Simulation summary

trigonal W5AlN6 [P3m1]
functional: PBEsol
cell volume per atom: 11.4 Å³ per atom

rhombohedral ScCuOSe [R-3m]
functional: PBEsol
remark: without LO-TO splitting
highest Γ-point phonon frequency: 506 cm^-1

Sr2Mo2NO5 [P4/mmm]
functional: MACE-MPA-0 (machine-learned potential)
second-order elastic constant C44: 58.34 GPa
Poisson's ratio (Voigt–Reuss–Hill average): 0.319
speed of sound (longitudinal, polycrystalline): 6.310 km/s
transverse sound velocity vt of the polycrystalline aggregate: 3.256 km/s
Debye temperature from elastic constants: 456.8 K

B1 YN, +1.5% uniaxial strain along [001], other dimensions held
functional: r2SCAN
calculated lowest direct band-gap energy E_dir: 0.989 eV
experimental value: unstrained YN (Fm-3m): smallest direct gap = 1.45 eV (powder, optical absorption edge)

trigonal Zr2TiSe3Te3 [P3m1], at 3 GPa
functional: MGGAC
density of states within about 0.2 eV of the Fermi energy: 0.217 states/eV per atom

trigonal LaBiGeN2O2 [P3m1], on the lattice of LaLuGeN2O2
functional: HSE06
calculated bandgap: 1.69 eV

hexagonal MgSnSeTe [P6_3mc]
functional: GLLB-SC
calculated lowest direct band-gap energy E_dir: 2.027 eV

tetragonal TiAu4 [I4/m], +3% uniaxial strain along [110], other dimensions held
functional: EAM (force field)
E_strain: 8.055 meV atom⁻¹
uniaxial normal stress (compression negative): 4.705 GPa

cubic Cs2NaCoC6N6 [Fm-3m], +2.4% biaxial strain in the (001) plane
functional: GLLB-SC
remark: doubtful
mh* (harmonic average over directions): 5.848 m0

tetragonal La3Ga [P4/mmm]
functional: r2SCAN
E_form: -0.30 eV atom⁻¹

cubic CaLa2O4 [Fd-3m]
functional: r2SCAN
Poisson's ratio (Voigt–Reuss–Hill average): 0.332
speed of sound (longitudinal, polycrystalline): 5.469 km/s
transverse sound velocity vt of the polycrystalline aggregate: 2.744 km/s
Debye temperature from elastic constants: 345.7 K

hexagonal Hf5Sb4 [P6_3/mcm]
functional: r2SCAN
cell volume per atom: 21.6 Å³ per atom

trigonal NiAu5Ga2Bi2 [P3m1]
functional: r2SCAN
density of states within about 0.2 eV of the Fermi energy: 0.382 states/eV per atom

orthorhombic Mn5Co [Amm2]
functional: PBEsol
density of states within about 0.2 eV of the Fermi energy: 1.264 states/eV per atom

monoclinic CuPd4Se [C2/m]
functional: PBEsol+DMFT
highest long-lived on-site d-electron moment in the paramagnetic (PM) phase: 0.031 μ_B
maximum instantaneous local moment of a d shell: 0.686 μ_B
mass enhancement factor: 1.054

tetragonal Co4AgAl5 [P4/mmm]
functional: r2SCAN
bulk modulus B: 156 GPa

cubic perovskite PbMoO3 [Pm-3m]
functional: PBEsol
E_form: -1.66 eV atom⁻¹

monoclinic WMo2TaO8 [P2/m], +2.25% shear strain between [100] and [001]
functional: PBEsol+DMFT
highest long-lived on-site d-electron moment in the paramagnetic (PM) phase: 0.544 μ_B
maximum instantaneous local moment of a d shell: 1.756 μ_B
mass enhancement factor: 1.472

NbIr2Co [P4/mmm]
functional: PBEsol
Debye temperature from elastic constants: 470.0 K

trigonal SnWS2Se2 [P-3m1]
functional: rev-vdW-DF2
calculated density: 6.681 g/cm^3
⟨dNN⟩: 2.571 Å
unit-cell parameter a: 3.536 Å
cell length c: 12.04 Å
mean distance d_avg of the 6 nearest atoms from the W site: 2.584 Å

rhombohedral Fe3Ni [R-3m]
functional: r2SCAN
bulk modulus B: 187 GPa

TiNb3Ga4 [Pmm2]
functional: r2SCAN
density of states within about 0.2 eV of the Fermi energy: 0.382 states/eV per atom
shear modulus (VRH average): 70.96 GPa
VRH-averaged elastic modulus E: 185.0 GPa
Poisson's ratio (Voigt–Reuss–Hill average): 0.303
speed of sound (longitudinal, polycrystalline): 5.727 km/s
transverse sound velocity vt of the polycrystalline aggregate: 3.042 km/s

monoclinic In3BNAs3 [Cm]
functional: PBEsol
E_form: 0.09 eV atom⁻¹

orthorhombic Rb4F3Br [Pmmm], on the lattice of Cs4F3Br
functional: HSE06
CBM effective mass: 0.50 m0

tetragonal Ge2Si [I4/mmm], started as I4/mmm
functional: r2SCAN
density of states within about 0.2 eV of the Fermi energy: 0.401 states/eV per atom
average electron speed at the Fermi level: 12.48 10⁵ m/s

rhombohedral Ti2PtNiGe2 [R3m]
functional: LDA
CBM effective mass: 2.50 m0

orthorhombic ZrSiO4 [Cmmm]
functional: QSGW
calculated lowest direct band-gap energy E_dir: 4.443 eV

tetragonal MnCo4Al5 [P4/mmm]
functional: r2SCAN
remark: doubtful
calculated bandgap: 0.00 eV

rhombohedral Ga2AlB2As5 [R3m]
functional: PBEsol
E_form: -0.02 eV atom⁻¹

tetragonal ScSbS [P4/nmm], on the lattice of ScAsS
functional: r2SCAN
remark: doubtful: the k-mesh, or the interpolation on it, may be too coarse
density of states within about 0.2 eV of the Fermi energy: 0.076 states/eV per atom

monoclinic HfCr2TiN2 [Pm]
functional: WC
density of states within about 0.2 eV of the Fermi energy: 0.651 states/eV per atom
near-EF spin polarization: -9.22 %
largest atomic spin magnetic moment: 0.893 μ_B

V2S5 [Pmmn]
functional: rev-vdW-DF2
calculated lowest direct band-gap energy E_dir: 0.534 eV